{"compound": "B3AlN2P2", "space_group": "P3m1", "method": "MACE-MPA-0 (machine-learned potential)", "cell volume per atom [Å³ per atom]": 10.3}
{"compound": "Y4P2Te3", "space_group": "P-6m2", "method": "DFT (PBE)", "cell volume per atom [Å³ per atom]": 30.6}
{"compound": "Zr2CS MAX phase", "system": "external pressure of 2.5 GPa", "experiment": "Zr2CS (P63/mmc) at ambient pressure: volume = 15.12 Å³/atom (diffraction)", "method": "DFT (PBEsol)", "cell volume per atom [Å³ per atom]": 14.8}
{"compound": "GeSi3O8", "space_group": "Immm", "method": "WC", "cell volume per atom [Å³ per atom]": 8.3}
{"compound": "Ge3Si5", "space_group": "P3m1", "method": "DFT (PBE)", "cell volume per atom [Å³ per atom]": 21.7}
{"compound": "CaMgFe4O8 (calcium magnesium iron oxide)", "space_group": "R3m", "method": "PET-OMat-S (machine-learned potential)", "cell volume per atom [Å³ per atom]": 11.8}
{"compound": "Ni4GeSi3", "space_group": "R3", "method": "DFT (PBE)", "cell volume per atom [Å³ per atom]": 12.0}
{"compound": "VCo2Ge (vanadium cobalt germanide)", "space_group": "Fm-3m", "system": "external pressure of 4 GPa", "method": "DFT (PBEsol)", "cell volume per atom [Å³ per atom]": 11.3}
{"compound": "Sr2ZrTiO6 (strontium zirconium titanium oxide)", "space_group": "I4/m", "system": "-0.75% axial strain in the [110] direction", "method": "PET-MAD-S 1.6+D3(BJ) (machine-learned potential)", "cell volume per atom [Å³ per atom]": 12.7}
{"compound": "intermetallic Nb3Mo3Al2", "space_group": "R32", "system": "+2% biaxial strain parallel to (0001)", "method": "revPBE", "cell volume per atom [Å³ per atom]": 16.9}
{"compound": "Sn3Pb5Si4", "space_group": "P3m1", "method": "PET-MAD-S 1.6 (machine-learned potential)", "remark": "doubtful: it relaxed to a cell whose proportions differ from the given one's by over 8%", "cell volume per atom [Å³ per atom]": 31.1}
{"compound": "Sr2NbWO6 (strontium niobium tungsten oxide)", "space_group": "P4/m", "system": "external pressure of 8 GPa", "method": "DFT (PBE)", "cell volume per atom [Å³ per atom]": 12.6}
{"compound": "InTe (indium telluride)", "space_group": "C2/m", "experiment": "InTe (Fm-3m): volume = 29.22 Å³/atom (diffraction)", "method": "PBE+D3(BJ)", "cell volume per atom [Å³ per atom]": 30.5}
{"compound": "Ag4Cu3In3", "space_group": "Amm2", "system": "at 5 GPa", "method": "DFT (PBEsol)", "cell volume per atom [Å³ per atom]": 16.1}
{"compound": "TaMoS2Se2", "space_group": "P-6m2", "system": "+2.4% biaxial strain in the (0001) plane", "method": "rev-vdW-DF2", "cell volume per atom [Å³ per atom]": 20.8}
{"compound": "Hf2CN", "space_group": "P4/mmm", "method": "DFT (LDA)", "cell volume per atom [Å³ per atom]": 11.6}
{"compound": "Na3FeTi7O17 (sodium iron titanium oxide)", "space_group": "Cm", "method": "PBE+U", "cell volume per atom [Å³ per atom]": 12.6}
{"compound": "B4AlP4As", "space_group": "Imm2", "method": "DFT (PBEsol)", "cell volume per atom [Å³ per atom]": 13.4}
{"compound": "TiTaSi4", "space_group": "F222", "system": "-1.6% uniaxial strain along [100]", "method": "DFT (PBE)", "cell volume per atom [Å³ per atom]": 14.3}
{"compound": "Al2GaInSbAs3", "space_group": "Pm", "system": "external pressure of 2 GPa", "method": "PET-OMAD-S (machine-learned potential)", "cell volume per atom [Å³ per atom]": 24.7}
{"compound": "GaIn3Te3Se", "space_group": "Immm", "system": "+0.8% axial strain in the [100] direction", "method": "DFT (r2SCAN)", "cell volume per atom [Å³ per atom]": 28.1}
{"compound": "W3MoSe8 (tungsten molybdenum selenide)", "space_group": "Pmm2", "method": "PBE+D3(BJ)", "cell volume per atom [Å³ per atom]": 19.8}
{"compound": "InGaZnO4", "space_group": "R3m", "system": "+0.8% biaxial strain in the (0001) plane", "method": "vdW-DF-cx", "cell volume per atom [Å³ per atom]": 12.1}
{"compound": "MgMn5S3Se3", "space_group": "P3m1", "system": "-1.5% biaxial strain in the (10-10) plane", "method": "MACE-MPA-0 (machine-learned potential)", "cell volume per atom [Å³ per atom]": 24.5}
{"compound": "AlF3", "space_group": "Pm-3m", "system": "+0.75% biaxial strain in the (111) plane", "experiment": "unstrained AlF3 (R-3c): volume = 10.92 Å³/atom (diffraction)", "method": "MACE-MPA-0 (machine-learned potential)", "cell volume per atom [Å³ per atom]": 12.2}
{"compound": "Pb5STe4", "space_group": "I4/mmm", "system": "external pressure of 2 GPa", "method": "CHGNet 0.3.0 (machine-learned potential)", "cell volume per atom [Å³ per atom]": 32.4}
{"compound": "CuCaOS", "space_group": "Pmmm", "system": "external pressure of 5 GPa", "method": "DFT (PBEsol)", "cell volume per atom [Å³ per atom]": 15.3}
{"compound": "Al5P3As2", "space_group": "R3m", "method": "GFN1-xTB (tight binding)", "cell volume per atom [Å³ per atom]": 21.5}
{"compound": "InGaAl2O6 (indium gallium aluminum oxide)", "space_group": "R3", "method": "DFT (PBEsol)", "cell volume per atom [Å³ per atom]": 9.7}
{"compound": "BiNbC2 (bismuth niobium carbide)", "space_group": "P63mc", "system": "external pressure of 1 GPa", "method": "PET-OMAD-S+D3(BJ) (machine-learned potential)", "cell volume per atom [Å³ per atom]": 17.2}
{"compound": "BaSr2Ru3O9 (barium strontium ruthenium oxide)", "space_group": "P4/mmm", "system": "+0.8% biaxial strain parallel to (100)", "method": "MACE-MPA-0 (machine-learned potential)", "cell volume per atom [Å³ per atom]": 13.0}
{"compound": "ZrTiAs2 (zirconium titanium arsenide)", "space_group": "P3m1", "system": "32% unlike-species pairs, P3m1 ordering", "method": "PET-OMat-S (machine-learned potential)", "cell volume per atom [Å³ per atom]": 19.0}